Simulation summary

When ordered Si$_{0.375}$Ge$_{0.625}$ (R3m, #160) (under biaxial strain of -1.5% in the (0001) plane) is calculated with GW (G0W0 from r2SCAN), the theoretical bandgap is 0.78 eV. When Ga2S3 (I41md) (-2% uniaxial strain along [001]) is calculated with HSE, the theoretical bandgap is 3.80 eV. Measurements on unstrained Ga2S3 (monoclinic, Cc) find a band gap of 3.05 eV (single crystal, 300 K, thermoreflectance). When Te (P3$_1$21, #152) (+2.4% uniaxial deformation along [0001], cell otherwise fixed) is calculated with HSE, the mean nearest-neighbour (NN) spacing is 2.801 angstrom, the shortest Te–neighbor distance in the first coordination shell is 2.801 angstrom and the maximum distance from Te to its first-shell neighbors is 2.801 angstrom. We ran SevenNet-0 (machine-learned potential) on AlCuNiTi (P-3m1, #164) and found that its B$_0$ is 150 GPa. We ran GGA-PBEsol on Au$_3$CoIn$_4$ (P-3m1, #164) and found that its average volume per atom is 20.5 Å3/atom. We ran DFT-LDA on ordered InAs$_{0.875}$Sb$_{0.125}$ (R3, #146) (remark: doubtful: it includes the strain energy of another functional's geometry) and found that its E$_{form}$ is -0.10 eV/atom. We ran rVV10 on C$_{14}$H$_{10}$P$_4$ (P-1, #2) and found that its effective mass of electrons is 1.02 m_0. We ran HSE06+D3 on C4H8N2O4 (C2/m) and found that its shortest O–neighbor distance in the first coordination shell is 1.254 angstrom and its maximum distance from O to its first-shell neighbors is 1.254 angstrom. When LiScTe$_2$ (Pmma, #51) is calculated with M06-SX (remark: doubtful: it includes the strain energy of another functional's geometry), the relative energy E$_{rel}$ (reference: P-3m1 ordering) is 71.74 meV/atom. We ran r2SCAN+D3(BJ) on Ga4Se3S (P63mc) (-1.2% uniaxial strain along [1-100]) and found that its average volume per atom is 23.6 Å3/atom. When ordered Mg$_{0.5}$Cd$_{0.5}$CoNiIn (P-4m2, #115) (at a pressure of 8 GPa) is calculated with GGA-PBEsol, the ΔV/V$_0$ is -5.282 %. We ran vdW-DF on L12 PdCu3 (Pm-3m) (+2% uniaxial strain along [001]) and found that its density of states within about 0.2 eV of the Fermi energy is 0.350 states/eV per atom and its mean magnitude of the group velocity on the Fermi surface is 7.539 10⁵ m/s. We ran PET-MAD-S 1.6 (machine-learned potential) on F$_5$Hg$_2$K (Immm, #71) and found that its E$_{form}$ is -1.96 eV/atom. We ran r2SCAN+D3(BJ) on C$_8$H$_8$N$_4$O$_2$ (P2$_1$/c, #14) and found that its average volume per atom is 8.7 Å3/atom. Experimentally, it has a volume of 8.95 Å³/atom (100 K, diffraction). We ran HSE06+D3(BJ) on MoNbS$_6$W (P3m1, #156) (uniaxial [11-20] strain of +1.5%) and found that its average volume per atom is 17.1 Å3/atom. When GeI2 (P63mc) (on the lattice of GeAt2) is calculated with r2SCAN+rVV10, the mean nearest-neighbour (NN) spacing is 3.028 angstrom and the average distance from the I site to its 3 nearest neighbors is 3.028 angstrom. We ran HSE on Fe$_{17}$Sc$_2$ (R-3m, #166) (cell parameters taken from Y$_2$Fe$_{17}$) and found that its density of states within about 0.4 eV of the Fermi energy is 0.354 states/eV per atom, its spin polarisation near the Fermi level is -40.17 % and its maximum local spin moment is 3.058 μ_B. We ran PET-MAD-S 1.6 (machine-learned potential) on NaHgS (C2/m) and found that its B$_0$ is 16 GPa. We ran r2SCAN+D3(BJ) on C6H16Al2Cl4N2 (P-1) (at 0.5 GPa) and found that its theoretical direct gap E$_g$,dir is 6.353 eV. We ran r2SCAN+D3(BJ) on CuF$_3$ (C2/m, #12) and found that its shortest F–neighbor distance in the first coordination shell is 1.900 angstrom and its maximum distance from F to its first-shell neighbors is 1.902 angstrom. We ran WC on AgAuCaSeSiTe$_3$ (P1, #1) and found that its directionally averaged hole effective mass (harmonic mean) is 0.567 m_0. We ran GGA-PBEsol on ZrTi2V6 (C2/m) and found that its lowest zone-center optical phonon frequency (negative if imaginary) is 73.21 cm^-1. We ran PET-OMat-S (machine-learned potential) on GaAsS₄ (I4̄, no. 82) (on the lattice of InAsS4) and found that its G$_{VRH}$ is 10.20 GPa, its modulus of elasticity (Hill average) is 23.64 GPa, its C11 is 24.96 GPa, its C12 is -3.67 GPa, its C13 is 10.57 GPa and its C33 is 26.82 GPa. When ordered Zr$_{0.5}$Ti$_{0.5}$O$_2$ (P-42$_1$m, #113) is calculated with rigid-ion Morse (force field), the average volume per atom is 11.6 Å3/atom.